{"formula": "CdHg3Cl8", "sg": "P-42m, No. 111", "xc": "PBE+D3(BJ)", "density [g/cm³]": 4.954, "mean distance to the nearest neighbour [Å]": 2.525, "lattice constant a [Å]": 5.978, "lattice constant c [Å]": 9.359, "mean distance from the Cl site to its 2 nearest neighbours [Å]": 2.531}
{"formula": "ReSSe", "sg": "R3m, No. 160", "xc": "PBE+D3(BJ)", "density [g/cm³]": 9.225, "mean distance to the nearest neighbour [Å]": 2.435, "lattice constant a [Å]": 3.131, "lattice constant c [Å]": 18.91, "mean distance from the Re site to its 6 nearest neighbours [Å]": 2.472}
{"formula": "Hf2WMoSi8", "sg": "Cmm2, No. 35", "xc": "r2SCAN meta-GGA", "density [g/cm³]": 8.113, "mean distance to the nearest neighbour [Å]": 2.620, "lattice constant a [Å]": 4.630, "lattice constant b [Å]": 8.140, "lattice constant c [Å]": 9.356, "mean distance from the Hf site to its 10 nearest neighbours [Å]": 2.738}
{"formula": "NbVN2", "sg": "P4/mmm, No. 123", "xc": "DFT (PBEsol)", "density [g/cm³]": 7.418, "mean distance to the nearest neighbour [Å]": 2.119, "lattice constant a [Å]": 3.013, "lattice constant c [Å]": 4.238, "mean distance from the Nb site to its 6 nearest neighbours [Å]": 2.127}
{"formula": "SnCdO2", "sg": "P4mm, No. 99", "xc": "PBE+D3(BJ)", "density [g/cm³]": 6.415, "mean distance to the nearest neighbour [Å]": 2.221, "lattice constant a [Å]": 3.968, "mean distance from the Cd site to its 4 nearest neighbours [Å]": 2.243}
{"formula": "ZrNiAl-type HfRuP", "xc": "DFT (PBEsol)", "density [g/cm³]": 11.70, "mean distance to the nearest neighbour [Å]": 2.516, "lattice constant a [Å]": 6.379, "lattice constant c [Å]": 3.752, "mean distance from the Hf site to its 15 nearest neighbours [Å]": 2.953, "expt.": "a = 6.414, c = 3.753 Å (powder X-ray diffraction)"}
{"formula": "SnGe3S4", "sg": "C2/m, No. 12", "xc": "r2SCAN meta-GGA", "density [g/cm³]": 4.569, "mean distance to the nearest neighbour [Å]": 2.595, "lattice constant a [Å]": 12.87, "lattice constant b [Å]": 3.878, "lattice constant c [Å]": 6.888, "β of the conventional cell [°]": 100.6}
{"formula": "ScSiGeNbO8", "sg": "I-4m2, No. 119", "xc": "DFT-LDA", "density [g/cm³]": 4.827, "mean distance to the nearest neighbour [Å]": 1.736, "lattice constant a [Å]": 6.486, "lattice constant c [Å]": 5.995, "mean distance from the Sc site to its 8 nearest neighbours [Å]": 2.174}
{"formula": "WNBr", "sg": "Cmmm, No. 65", "xc": "DFT (PBE)", "density [g/cm³]": 9.204, "mean distance to the nearest neighbour [Å]": 2.211, "lattice constant a [Å]": 6.691, "lattice constant b [Å]": 9.681, "lattice constant c [Å]": 3.095, "mean distance from the W site to its first shell of neighbours [Å]": 2.034}
{"formula": "MgCuAl4O8", "sg": "F-43m, No. 216", "xc": "DFT (PBEsol)", "density [g/cm³]": 4.044, "mean distance to the nearest neighbour [Å]": 1.922, "lattice constant a [Å]": 8.102, "mean distance from the Cu site to its 4 nearest neighbours [Å]": 1.952}
{"formula": "SnPbSeTe", "sg": "P4/mmm", "xc": "r2SCAN meta-GGA", "density [g/cm³]": 7.073, "mean distance to the nearest neighbour [Å]": 3.138, "lattice constant a [Å]": 4.463, "lattice constant c [Å]": 6.276, "mean distance from the Pb site to its 6 nearest neighbours [Å]": 3.150}
{"formula": "rock-salt SnP", "sg": "Fm-3m", "xc": "DFT (PBE)", "density [g/cm³]": 5.714, "mean distance to the nearest neighbour [Å]": 2.791, "lattice constant a [Å]": 5.583, "shortest distance from Sn to another atom [Å]": 2.791, "expt.": "density = 5.86 g/cm³ (NaCl type, high-pressure phase quenched to ambient, powder X-ray diffraction), a = 5.536 Å (NaCl type, high-pressure phase quenched to ambient, powder X-ray diffraction)"}
{"formula": "Li6CdCl8", "sg": "Fm-3m, No. 225", "xc": "DFT (PBE)", "density [g/cm³]": 2.540, "mean distance to the nearest neighbour [Å]": 2.615, "lattice constant a [Å]": 10.46, "mean distance from the Cd site to its 6 nearest neighbours [Å]": 2.620}
{"formula": "YAl3Sb4", "sg": "Pmm2, No. 25", "xc": "r2SCAN meta-GGA", "density [g/cm³]": 4.459, "mean distance to the nearest neighbour [Å]": 2.724, "lattice constant a [Å]": 4.631, "lattice constant b [Å]": 6.087, "lattice constant c [Å]": 8.679, "mean distance from the Y site to its 5 nearest neighbours [Å]": 2.996}
{"formula": "cubic perovskite lead metastannate", "xc": "DFT (PBE)", "density [g/cm³]": 8.855, "mean distance to the nearest neighbour [Å]": 2.233, "lattice constant a [Å]": 4.124, "mean distance from the Pb site to its 12 nearest neighbours [Å]": 2.916, "expt.": "PbSnO3 (phase not stated): density = 8.1 g/cm³"}
{"formula": "titanium dioxide", "sg": "P6_222, No. 180", "xc": "DFT (PBE)", "density [g/cm³]": 2.191, "mean distance to the nearest neighbour [Å]": 1.822, "lattice constant a [Å]": 5.756, "lattice constant c [Å]": 6.327, "shortest distance from Ti to another atom [Å]": 1.822, "expt.": "TiO2 (tetragonal): density = 4.24 g/cm³ (X-ray)"}